Within r2SCAN, Sr2YTaO6 (P21/c) (on the r2SCAN+D4 structure) (remark: of the electrons alone, at long wavelengths) is found to have a refractive index n of 2.01 and a Δn of 0.0103.
Within HSE06, YSAG (yttrium scandium aluminium garnet) is found to have a cell length a of 12.321 Å. Experiment gives Y3Sc2Al3O12 (Ia-3d) a = 12.271 Å (garnet).
K2Hg(CN)4 (Fd-3m) was studied in r2SCAN+rVV10, corrected for spin-orbit coupling, where its formation enthalpy equals -0.01 eV atom⁻¹. As measured, it has a formation enthalpy of -32.2 kJ/mol.
Within vdW-DF3-opt2, orthorhombic perovskite NGO is found to have a formation enthalpy of -2.85 eV atom⁻¹.
SrSn2Se4 (Fdd2) was studied in r2SCAN+rVV10, corrected for spin-orbit coupling (remark: it relaxed far from the starting structure), where its formation enthalpy equals -0.96 eV atom⁻¹.
NaAsSe2 (Pbca) (on the r2SCAN+rVV10 structure) was studied in GLLB-SC, where its calculated smallest direct gap equals 1.90 eV. In experiments on NaAsSe2 (Pc), the band gap is 1.75 eV (powder, optical absorption edge).
Within r2SCANh, Sr3Ga3TaSi2O14 (P321) is found to have a calculated smallest direct gap of 5.73 eV.
NbF5 (C2/m) was studied in PBE+D3, where its cell length a equals 9.750 Å, its lattice parameter b equals 14.629 Å, its c lattice constant equals 5.210 Å and its unit-cell angle β equals 95.79 °. In the lab, NbF5 (C2/m) shows a = 9.486, b = 14.297, c = 4.989 Å (single crystal, 100 K, single-crystal XRD, on the paper's own axes).
Heusler GaNi2V was studied in HSE06, where its formation enthalpy equals -0.34 eV atom⁻¹.
CeRu2Si2 (I4/mmm, no. 139) was studied in PBE, where its formation enthalpy equals -0.86 eV atom⁻¹.
Within PBE+D3, Heusler Co2FeGa is found to have a cell volume per atom of 11.3 A^3/atom. Experiment gives it a volume of 11.80 Å³/atom (diffraction).
Within revPBE+D3, chalcopyrite copper gallium selenide (I-42d, no. 122) is found to have an incompressibility of 71 GPa. Measurements on it find a bulk modulus of 71 GPa (chalcopyrite).
fluorite-type yttrium(II) hydride (on the r2SCAN structure) was studied in RPA, where its cohesive energy (Ec) equals 3.74 eV atom⁻¹.
Within G0W0 from r2SCAN with spin-orbit coupling, Ni3TeO6 (R3) (on the r2SCAN+U structure) is found to have a calculated band gap of 2.74 eV. Measurements on it find an optical gap of 2.6 eV (roughly, the onset of strong interband transitions, at 4.2 and 300 K, from optical transmittance, on a single crystal).
Within rev-vdW-DF2, spinel-type zinc potassium cyanide is found to have a calculated smallest direct gap of 6.07 eV.
inverse spinel cobalt ferrite (Imma, no. 74) was studied in HSE06, where its cell length a equals 5.935 Å, its lattice parameter b equals 5.892 Å and its c lattice constant equals 8.401 Å.